Within MACE-MPA-0 (machine-learned potential), tetragonal TiPd8 [I4/mmm, no. 139] is found to have a lowest Γ-point phonon frequency excluding acoustic modes (imaginary reported as negative) of 102.5 cm-1. PtPd2Te4Se2 [Cm] was studied in DFT (r2SCAN) (remark: doubtful: the average over energy may be far from the value at the Fermi level itself, and can even change the other way), where its density of electronic states g(E) within roughly 0.4 eV on either side of the Fermi level equals 0.375 states/eV per atom. Sc substituting for Ba in Ba2LaRuO6 [R-3] (1 in 6) was studied in hybrid DFT (HSE06) (remark: not the ground state; doubtful), where its calculated widest gap in the density of states around EF equals 0.907 eV. The point defect Bi_S in cubic MgZn3S4 [P-43m, no. 215] (on 1 of 16 sublattice sites) was studied in DFT-LDA, where its total spin moment ms of the cell equals 1 μB and its largest on-site spin moment equals 0.527 μB. The (10-11) surface of V2WMo2 [R-3m] (3.6 Å film) was studied in DFT (r2SCAN), where its average nearest-neighbour interatomic distance equals 2.313 Å, its slab thickness d between the centres of the outermost atoms equals 2.483 Å and its separation of the closest pair of atoms equals 2.246 Å. Cu4Si2SeS5 [Cm] was studied in MS2 (remark: doubtful: it includes the strain energy of another functional's geometry), where its formation enthalpy equals -0.37 eV per atom. Experiment gives FeAsO4 (P21/c) an ordered moment of 4.01 μB (for Fe, 4.2 K, time-of-flight neutron powder diffraction). FeAsO4 [C2] was studied in DFT (r2SCAN), where its largest on-site spin moment equals 3.893 μB. Within hybrid DFT (HSE06), the point defect S_O (site 2 of 3) in monoclinic La2YLuO6 [P21/c, no. 14] (8.33% S doping) is found to have a calculated widest gap in the density of states around EF of 5.279 eV and a calculated energy separation between the highest filled and lowest empty states of 5.279 eV. Within r2SCAN+rVV10, the point defect As_S (site 4 of 4) in monoclinic Hf3ZrS8 [C2/m, no. 12] (6.25% As doping) (remark: doubtful) is found to have a calculated widest gap in the density of states around EF of 0.619 eV. tetragonal Sc2As [P4/nmm, no. 129] was studied in DFT (PBEsol), where its formation enthalpy equals -1.04 eV per atom. A sheet of rhombohedral GaSnTe [R-3m, no. 166] (layer count 2) was studied in r2SCAN+rVV10, where its E_vac − EF equals 4.41 eV. Within DD-PBE0, the point defect P_O (site 4 of 4) in triclinic K6CuSi2O8 [P-1, no. 2] (on 1 of 16 sublattice sites) is found to have a calculated widest gap in the density of states around EF of 3.293 eV, a calculated energy separation between the highest filled and lowest empty states of 3.293 eV, a total spin moment ms of the cell of 3 μB and a largest on-site spin moment of 0.746 μB.